Calculated properties

Compound, Symmetry, System, Method, Remark, Result, expt.
monoclinic TaSbO5, "Cc, monoclinic", -, DD-r²SCANH with spin-orbit coupling, -, theoretical band-gap energy 5.11 eV, -
tetragonal Au2Pd8Ge, "P4/mmm, tetragonal", -, r²SCAN, the magnetic order is undecided, maximum local moment m_max 0.12 Bohr magnetons; net magnetization 0.03 T; absolute value of the spin polarization at EF 33 %; energy by which FM order is favored over the best competing order 1 meV per magnetic atom, -
monoclinic CoSnP2O8, "P21/m, monoclinic", -, r²SCAN+U, -, net magnetic moment μ 0.00 μB/atom, -
hexagonal zinc telluride, "P63mc, hexagonal", -, DD-r²SCANH with spin-orbit coupling, -, theoretical band-gap energy 2.34 eV, "ZnTe (P63mc): band gap 2.3 eV (nanostructure, micro-photoluminescence of single nanowires at room temperature)"
tetragonal CuPdHf, "I4mm, tetragonal", -, r²SCAN, -, net magnetic moment μ 0.00 μB/atom, -
monoclinic InSb3Te6, "P21/m, monoclinic", -, r²SCAN+rVV10, -, net magnetic moment μ 0.00 μB/atom, -
monoclinic PdLi2O3, "C2/m, monoclinic", -, HSE06, -, enthalpy of formation -1.29 eV/atom, -
tetragonal GaCd2CuTe4, "I-42m, tetragonal", -, r²SCAN, -, ε∞ 9.47, -
tetragonal Zr4ScN4, "I4/m, tetragonal", -, r²SCAN, -, "spread of SC gap Δ(k) over the FS, r2SCAN 87 %; clean-limit coherence length (r2SCAN) 34 nm; λL (clean limit) 62 nm; electron–phonon coupling constant times mean square phonon energy in r2SCAN 1258 meV²; r2SCAN logarithmically averaged phonon energy ħω_log 34.1 meV", -
monoclinic BiTl2SbTe4, "P2/m, monoclinic", -, "strained cells' levels (r²SCAN, without spin-orbit coupling)", -, deformation potential constant for holes 4.8 eV, -
hexagonal AgBaP, "P63/mmc, hexagonal", -, r²SCAN+rVV10, -, "lattice thermal conductivity along the a axis at room temperature from the Boltzmann transport equation with r2SCAN 4.25 W/m-K; r2SCAN lattice thermal conductivity κL in the b direction at room temperature from the phonon Boltzmann equation 4.25 W/m-K; lattice thermal conductivity along [001] at room temperature obtained by solving the BTE with r2SCAN force constants 4.35 W/m-K; phonon mean free path at 50% cumulative lattice thermal conductivity at room temperature (BTE, r2SCAN) 22.3 nm; direction-averaged phonon thermal conductivity of the isotopically pure crystal at room temperature from the Boltzmann transport equation with r2SCAN 4.33 W/m-K; fractional four-phonon contribution to the inverse lifetime of heat-carrying phonons at room temperature from Boltzmann transport theory at the r2SCAN level 12.8 %", -
gahnite (zinc aluminate), -, -, "r²SCAN with independent particles and HSE06's gap, at 589 nm", -, birefringence at 589 nm (if below the direct band gap) 0.000; refractive index n at 589 nm (below the direct band gap) 1.75, -
orthorhombic lithium nickel vanadate (LiNiVO4), "Imma, orthorhombic", -, r²SCAN+U, -, net magnetic moment μ 0.00 μB/atom, -
monoclinic PdZnLa2O6, "P21/c, monoclinic", temperature: 300, HSE06, -, c-axis lattice thermal conductivity at room temperature from the Boltzmann transport equation with HSE06 4.38 W/m-K, -
Bi3AsTe3S3, R3m, (11-20) surface, r²SCAN+rVV10, -, surface energy σ 0.52 J/m², -
orthorhombic Sc2TeS2, "Immm, orthorhombic", -, "AMSET without the carriers' screening of phonons (r²SCAN's bands fitted to HSE06's, with spin-orbit coupling)", -, AMSET electron drift mobility at T = 600 K 16 cm² V⁻¹ s⁻¹; AMSET power factor at 600 K and optimal electron doping 12.2 μW/(cm K²); AMSET thermopower at n = 10¹⁹ cm⁻³ and T = 600 K -376 μV K⁻¹; peak n-type ZT at 600 K with an assumed lattice thermal conductivity 0.40; AMSET electron mobility along the second-best axis at 600 K 16 cm² V⁻¹ s⁻¹; intrinsic electron–polar-phonon scattering rate at 600 K 161.9 per ps, -